Computed values

formula & space group & case & functional & result & lab value \\
\hline
BaSrVSnO6 & P3m1 & - & DFT (PBE) & calculated density 5.196 g/cm3; average nearest-neighbor distance 2.129 angstrom; cell length a 5.860 angstrom; unit-cell edge length c 5.272 angstrom; ⟨d⟩ from the V site to its 6 NNs 1.972 angstrom & - \\
germanium tetrabromide & P$\bar{4}$3m & +4.5% equibiaxial strain in (001) & r²SCAN+D3(BJ) & calculated density 3.377 g/cm3; average nearest-neighbor distance 2.282 angstrom; min. Ge–1NN distance 2.282 angstrom; distance from Ge to its farthest first-shell neighbor 2.282 angstrom; strain perpendicular to the (001) plane -1.047 % & - \\
Cu$_{4}$Zn$_{4}$AsP$_{3}$ & P$\bar{4}$3m & +3% equibiaxial strain in (001) & DFT (PBE) & calculated density 5.854 g/cm3; average nearest-neighbor distance 2.475 angstrom; min. Cu–1NN distance 2.444 angstrom; distance from Cu to its farthest first-shell neighbor 3.060 angstrom; strain perpendicular to the (001) plane -3.772 % & - \\
B20 CoGe & P213 & - & DFT (PBE) & calculated density 8.772 g/cm3; average nearest-neighbor distance 2.379 angstrom; cell length a 4.636 angstrom; ⟨d⟩ from the Ge site to its 13 NNs 2.667 angstrom & a = 4.637 Å (FeSi type (B20)); CoGe (Ni3Sn4 type, C2/m): density = 8.24 g/cm³ (pycnometric) \\
Ag$_{4}$NCl & P$\bar{6}$m2 & - & rev-vdW-DF2 & calculated density 7.912 g/cm3; average nearest-neighbor distance 2.563 angstrom; cell length a 4.303 angstrom; unit-cell edge length c 6.294 angstrom; average distance from the Ag site to the atoms in its nearest-neighbour shell 2.717 angstrom & - \\
PbSnSSe & P4/mmm & - & r2SCAN meta-GGA & calculated density 6.707 g/cm3; average nearest-neighbor distance 2.998 angstrom; cell length a 4.240 angstrom; unit-cell edge length c 6.019 angstrom; ⟨d⟩ from the Sn site to its 6 NNs 3.002 angstrom & - \\
ZrLiPb$_{2}$ & P4/nmm & - & DFT (PBEsol) & calculated density 9.669 g/cm3; average nearest-neighbor distance 2.911 angstrom; cell length a 4.261 angstrom; unit-cell edge length c 9.695 angstrom; ⟨d⟩ from the Li site to its 12 NNs 3.019 angstrom & - \\
AgAlSeS & I2$_{1}$2$_{1}$2$_{1}$ & - & r2SCAN meta-GGA & calculated density 4.484 g/cm3; average nearest-neighbor distance 2.370 angstrom; cell length a 5.757 angstrom; lattice constant b 5.953 angstrom; unit-cell edge length c 10.63 angstrom; ⟨d⟩ from the Al site to its 4 NNs 2.325 angstrom & - \\
ZrSi$_{4}$C$_{5}$ & R3m & - & DFT (PBE) & calculated density 3.761 g/cm3; average nearest-neighbor distance 1.925 angstrom; cell length a 3.184 angstrom; unit-cell edge length c 39.78 angstrom; ⟨d⟩ from the Zr site to its 4 NNs 2.130 angstrom & - \\
B₄InZn & #47 & - & DFT (PBEsol) & calculated density 6.166 g/cm3; average nearest-neighbor distance 2.022 angstrom; cell length a 3.124 angstrom; lattice constant b 3.568 angstrom; unit-cell edge length c 5.399 angstrom; ⟨d⟩ from the In site to its 12 NNs 2.552 angstrom & - \\
Mg$_{2}$Pt & P6$_{2}$22 & - & DFT (PBEsol) & calculated density 7.246 g/cm3; average nearest-neighbor distance 2.720 angstrom; cell length a 5.409 angstrom; unit-cell edge length c 13.23 angstrom; ⟨d⟩ from the Pt site to its 10 NNs 2.731 angstrom & - \\
Zn2SeS & P-4m2 & - & r2SCAN meta-GGA & calculated density 4.763 g/cm3; average nearest-neighbor distance 2.372 angstrom; cell length a 3.906 angstrom; unit-cell edge length c 5.526 angstrom; ⟨d⟩ from the Zn site to its 4 NNs 2.393 angstrom & - \\
KFe2Se3 & Cmcm & - & DFT (PBE) & calculated density 4.248 g/cm3; cell length a 9.458 angstrom; unit-cell edge length c 5.422 angstrom; ⟨d⟩ from the K site to its 10 NNs 3.643 angstrom & a = 9.3, b = 11.41, c = 5.6 Å (5 K, time-of-flight neutron powder diffraction, on the paper's own axes) \\
Y3GaN4 & P3m1 & - & DFT (PBEsol) & calculated density 5.093 g/cm3; average nearest-neighbor distance 2.145 angstrom; cell length a 3.762 angstrom; unit-cell edge length c 10.44 angstrom; ⟨d⟩ from the Y site to its 4 NNs 2.236 angstrom & - \\
K2TaF4Cl2 & P4/mmm & - & DFT (PBE) & calculated density 3.042 g/cm3; average nearest-neighbor distance 2.424 angstrom; cell length a 4.385 angstrom; unit-cell edge length c 11.53 angstrom; ⟨d⟩ from the Ta site to its 6 NNs 2.099 angstrom & - \\
Ga6InN7 & R-3m & - & DFT (PBEsol) & calculated density 7.595 g/cm3; average nearest-neighbor distance 2.132 angstrom; cell length a 3.029 angstrom; unit-cell edge length c 52.10 angstrom; ⟨d⟩ from the Ga site to its 6 NNs 2.125 angstrom & - \\